FeNaO₂ (space group No. 33) | r2SCAN+U | bulk modulus B 77 GPa
cubic Be₃N₂ | r²SCAN | bulk modulus B 227 GPa
GdPdZn2 (space group Cmcm) | r²SCAN | bulk modulus B 92 GPa
(NO)(BrF4) (space group I4cm) | r2SCAN+rVV10 | bulk modulus B 27 GPa
NbO₆V₂ (space group No. 136) | r²SCAN | bulk modulus B 239 GPa
Al₂Cu₂SSe₃ (space group No. 5) | r²SCAN | bulk modulus B 76 GPa
Ca2MgPd2 (space group Immm) | r²SCAN | bulk modulus B 59 GPa
CrNiP (space group No. 62) | r²SCAN | bulk modulus B 172 GPa
La2SiO2 (space group I4/mmm) | r²SCAN | bulk modulus B 59 GPa
double perovskite La₂MgO₆Ti | r²SCAN | bulk modulus B 158 GPa
Cu₂O₂Sr (space group No. 141) | GGA-PBEsol | bulk modulus B 84 GPa
Co₇Fe₃ (space group No. 123) | r²SCAN | bulk modulus B 204 GPa
scheelite-type O₄VY (space group No. 88) | r²SCAN | bulk modulus B 155 GPa [measured: bulk modulus = 138 GPa (powder, high-pressure XRD)]
HgCd7Te8 (space group F-43m) | r2SCAN+rVV10 | bulk modulus B 43 GPa
C4N4S3 (space group P21/m) | r2SCAN+rVV10 | bulk modulus B 14 GPa
C₂CeNi (space group No. 38) | r²SCAN | bulk modulus B 140 GPa
Ag3P11 (space group Cm) | r²SCAN | bulk modulus B 59 GPa
Co₂Sn₁₃ (space group No. 2) | r²SCAN | bulk modulus B 54 GPa
AsCuO₄Tl₂ (space group No. 4) | r2SCAN+U | bulk modulus B 25 GPa
In8BiAs7 (space group F-43m) | r2SCAN+rVV10 | bulk modulus B 56 GPa
thortveitite-type As₂Cd₂O₇ | r²SCAN | bulk modulus B 105 GPa
S₈Ti₅ (space group No. 12) | r²SCAN | bulk modulus B 73 GPa
CaFeLaMoO₆ (space group No. 7) | r2SCAN+U | bulk modulus B 179 GPa
Y3Ni2Cu9 (space group Immm) | r²SCAN | bulk modulus B 114 GPa
CaO₄Sc₂ (space group No. 62) | r²SCAN | bulk modulus B 158 GPa
PbAl2O(BO3)2 (space group R32) | r²SCAN | bulk modulus B 100 GPa
BaFe₄O₈Sr (space group No. 162) | r2SCAN+U | bulk modulus B 95 GPa
Be₄CdTe₅ (space group No. 119) | r2SCAN+rVV10 | bulk modulus B 57 GPa
inverse spinel O₄SnZn₂ (space group No. 74) | r²SCAN | bulk modulus B 163 GPa [measured: O4SnZn2 (inverse cubic spinel, Fd-3m): bulk modulus = 150 GPa (300 K, high-pressure synchrotron powder XRD)]
Ca₄N₄Zr (space group No. 2) | r2SCAN+rVV10 | bulk modulus B 95 GPa
F₆SiSr (space group No. 166) | r²SCAN | bulk modulus B 71 GPa
Ca₂FeN₂ (space group No. 12) | r²SCAN | bulk modulus B 80 GPa